| compound | symmetry | case | experiment | theory | remark | result |
|---|---|---|---|---|---|---|
| rhombohedral Cd4SnSeTe4 | R3m, #160 | - | - | DFT (r2SCAN) | doubtful: it includes the strain energy of another functional's geometry | formation energy -0.41 eV per atom |
| VBrCl | Cm | +0.5% uniaxial strain along [100] | - | MACE-MPA-0+D3(BJ) (machine-learned potential) | doubtful | energy relative to the unstrained cell 0.116 meV/atom; uniaxial stress, positive in tension 0.319 GPa |
| cubic Pb2BiTaO6 | Fm-3m, #225 | - | - | DFT (LDA) | - | formation energy -1.89 eV per atom |
| orthorhombic YCoCu | Imma, #74 | - | - | MACE-MPA-0 (machine-learned potential) | - | bulk modulus 101 GPa |
| trigonal Ta2VC3 | P-3m1, #164 | - | - | DFT (r2SCAN) | - | density of states within about 0.2 eV of the Fermi level 0.398 states/eV per atom |
| HfNi5 | F-43m | - | - | MACE-MPA-0 (machine-learned potential) | - | formation energy -0.34 eV per atom |
| trigonal HfZrSnS6 | P3m1, #156 | - | - | PET-OMAD-S+D3(BJ) (machine-learned potential) | - | formation energy -1.34 eV per atom |
| tetragonal LaNi2Si2 | I4/mmm, #139 | - | a = 4.112, c = 9.712 Å (polycrystal, Guinier powder X-ray diffraction) | DFT-PBE | - | density 6.310 g/cm³; mean distance to the nearest neighbour 2.517 Å; lattice constant a 4.121 Å; lattice constant c 9.683 Å; mean distance from the Ni site to its 4 nearest neighbours 2.352 Å |